Computed values

RuTa₂W₂ (C2/m)
functional: DFT-HSE06
computed bandgap: 0.00 eV

O₆Ru₂Sr (P3̄1m)
functional: TPSS
computed bandgap: 0.00 eV
lab value: band gap 0.4 eV (single crystal, 10 K, Ru L3 RIXS)

Ga₂STe (P3̄m1), strained +6.75% in shear between [11̄00] and [0001]
functional: HSE06+D3
computed bandgap: 1.49 eV

Al₃As₂Bi (Imm2), cell parameters taken from Al₃As₂Sb
functional: DFT-r2SCAN
computed bandgap: 0.94 eV